DFT results

1. tetragonal Ga2Se5 (space group I4/m), Zn incorporated on the Ga sublattice (Zn_Ga), 1 in 8: r2SCAN lattice parameter a 7.352 angstrom, lattice constant c 6.484 angstrom, average nearest-neighbor distance at the 4-coordinate dopant site 2.467 angstrom, relative change in mean atomic volume -1.198 %
2. alpha′-aluminum hydride: r2SCAN lattice parameter a 6.473 angstrom, b lattice parameter 11.05 angstrom, lattice constant c 6.547 angstrom; vs lab value: a = 6.47, b = 11.117, c = 6.562 Å (powder neutron diffraction, on the paper's own axes)
3. rhombohedral Ba2MgAu6Al (space group R-3m), Sr incorporated on the Ba sublattice (Sr_Ba), 1 in 6: PBEsol lattice parameter a 6.858 angstrom, lattice constant c 17.93 angstrom, average nearest-neighbor distance at the 16-coordinate dopant site 3.705 angstrom, relative change in mean atomic volume -0.523 %
4. Sr3VSi2O8 (space group P-3m1), As substituting for Si, 1 in 6: r2SCAN lattice parameter a 5.561 angstrom, lattice constant c 6.957 angstrom, average nearest-neighbor distance at the 4-coordinate dopant site 1.899 angstrom, relative change in mean atomic volume 3.229 %
5. tetragonal WRuNi2 (space group P4/mmm): r2SCAN lattice parameter a 3.633 angstrom, lattice constant c 3.785 angstrom
6. monoclinic Ta2RuSi2 (space group C2/m): r2SCAN lattice parameter a 9.804 angstrom, b lattice parameter 3.836 angstrom, lattice constant c 9.066 angstrom
7. trigonal KLi2AcBi2 (space group P-3m1), Pd incorporated on the Li sublattice (Pd_Li), 1 in 8: r2SCAN lattice parameter a 4.864 angstrom, lattice constant c 9.349 angstrom, average nearest-neighbor distance at the 3-coordinate dopant site 2.828 angstrom, relative change in mean atomic volume -0.442 %
8. Zr6Ru5Pd (space group C2/m), Nb substituting for Zr (14-fold site), 1 in 12: PBEsol lattice parameter a 7.913 angstrom, b lattice parameter 13.73 angstrom, lattice constant c 4.593 angstrom, average nearest-neighbor distance at the 14-coordinate dopant site 2.973 angstrom, relative change in mean atomic volume -0.735 %
9. monoclinic Ti3WGeSi7 (space group P2): r2SCAN lattice parameter a 4.760 angstrom, b lattice parameter 8.261 angstrom, lattice constant c 4.881 angstrom
10. monoclinic Al6P3As2Sb (space group Pm), Pb incorporated on the Al sublattice (Pb_Al) (site 6 of 6), 1 in 12: r2SCAN lattice parameter a 5.700 angstrom, b lattice parameter 4.030 angstrom, lattice constant c 12.20 angstrom, average nearest-neighbor distance at the 4-coordinate dopant site 2.770 angstrom, relative change in mean atomic volume 3.385 %
11. tetragonal Hf5Ru3 (space group P4/mmm), Ir incorporated on the Ru sublattice (Ir_Ru) (site 1 of 2), 1 in 12: r2SCAN lattice parameter a 3.242 angstrom, lattice constant c 13.71 angstrom, average nearest-neighbor distance at the 8-coordinate dopant site 2.814 angstrom, relative change in mean atomic volume 0.103 %
12. trigonal Ba2MgSn6 (space group P-3m1): r2SCAN lattice parameter a 7.039 angstrom, lattice constant c 6.373 angstrom, density ρ 6.142 g/cm^3, ⟨d_NN⟩ 3.176 angstrom, smallest interatomic separation 3.028 angstrom
13. In2AlPAs2 (space group I-4m2): r2SCAN lattice parameter a 4.164 angstrom, lattice constant c 17.69 angstrom
14. Nb3In (space group Pm-3n), V substituting for In, 12.5% V: r2SCAN lattice parameter a 5.288 angstrom, average nearest-neighbor distance at the 12-coordinate dopant site 2.884 angstrom, relative change in mean atomic volume -1.190 %
15. tetragonal Mg3YPd4 (space group P4/mmm), Sc incorporated on the Y sublattice (Sc_Y), 1 in 4: r2SCAN lattice parameter a 4.622 angstrom, lattice constant c 6.381 angstrom, average nearest-neighbor distance at the 14-coordinate dopant site 2.975 angstrom, relative change in mean atomic volume -1.448 %
16. orthorhombic AgInSSe (space group I212121), Zr incorporated on the In sublattice (Zr_In), 1 in 8: r2SCAN lattice parameter a 5.946 angstrom, b lattice parameter 6.067 angstrom, lattice constant c 11.73 angstrom, average nearest-neighbor distance at the 4-coordinate dopant site 2.503 angstrom, relative change in mean atomic volume 0.836 %